formula  space group  case  functional  remark  result  experimental value
tetragonal ordered CuS0.5Te0.5  P4mm  Sb(S), 25% Sb-doped  PBE+D3(BJ)  doubtful  volume change per atom 3.419 %  -
N-phase sodium niobate  -  -  DFT-HSE06  -  theoretical band gap E_g 4.17 eV  NaNbO3 (Pbcm): band gap = 3.78 eV (295 K, spectroscopic ellipsometry)
hexagonal gallium selenide  P63/mmc  (11-20) facet, 13.4 Å thick layer  DFT-r2SCAN  -  electronic density of states near the Fermi level (within about 0.2 eV) 0.189 states/eV per atom  -
Cu3Ni5  I4/mmm  -  DFT-PBE  -  G_VRH 68.44 GPa; isotropic Young's modulus in the Voigt–Reuss–Hill (VRH) scheme 181.3 GPa; C11 291.0 GPa; C12 77.20 GPa; C13 147.7 GPa; C33 222.8 GPa  -
orthorhombic NbSi4Ti  Amm2  (010) facet, 7.1 Å thick layer  DFT-PBE  -  WF 4.57 eV  -
orthorhombic Ge4NbTi  Amm2  neutral C(i), 30-site supercell, all Δμ = 0 relative to the elemental phases  DFT-PBE  -  formation energy 2.58 eV  -
Ge2P2Te  P-3m1  -  PBE+D3(BJ)  -  bulk modulus K 48 GPa  -
rutile hafnium oxide  -  N(O), sublattice concentration 1/16  SevenNet-0+D3(BJ) (machine-learned potential)  -  substitution energy E_sub 5.31 eV  -
hexagonal cesium magnesium bromide  P63/mmc  -  DFT-PBE  -  mass density 3.766 g/cm^3; average nearest-neighbour interatomic distance 2.939 Å; lattice parameter a 7.816 Å; c-axis lattice parameter 6.616 Å; Mg–neighbour distance averaged over the 8 closest atoms 2.850 Å  -
rhombohedral ordered Cd0.5Zn0.5O  R-3m  -  DFT-r2SCAN  doubtful: the average over energy may be far from the value at the Fermi level itself, and can even change the other way  electronic density of states near the Fermi level (within about 0.4 eV) 0.007 states/eV per atom  -
V2HfTa2C5  Imm2  (010) surface, 8.8 Å film  DFT-PBEsol  doubtful: it includes the strain energy of another functional's geometry  specific surface energy 1.62 J m-2  -
HfSSe  P3m1  sheet, 1 layer  DFT-HSE06  doubtful  electron affinity χ 4.83 eV  -
rhombohedral InO3Sc  R-3  (0001) facet, 9.6 Å thick layer  DFT (LDA)  -  electron affinity χ 3.89 eV  -
CaZn2Sb2  P-3m1  (10-11) surface, 10.4 Å film  DFT-PBE  -  specific surface energy 0.28 J m-2  -
marcasite-type RuTe2  Pnnm  -  DFT-PBE  -  volume per atom 23.2 Å3/atom  volume = 22.66 Å³/atom (diffraction)
monoclinic ordered Hf0.5Ti0.5Si2  C2/m  (001) facet, 7.2 Å thick layer  DFT-PBE  -  average nearest-neighbour interatomic distance 2.493 Å; vertical distance between the film's topmost and bottommost nuclei 5.531 Å; min. internuclear distance 2.352 Å  -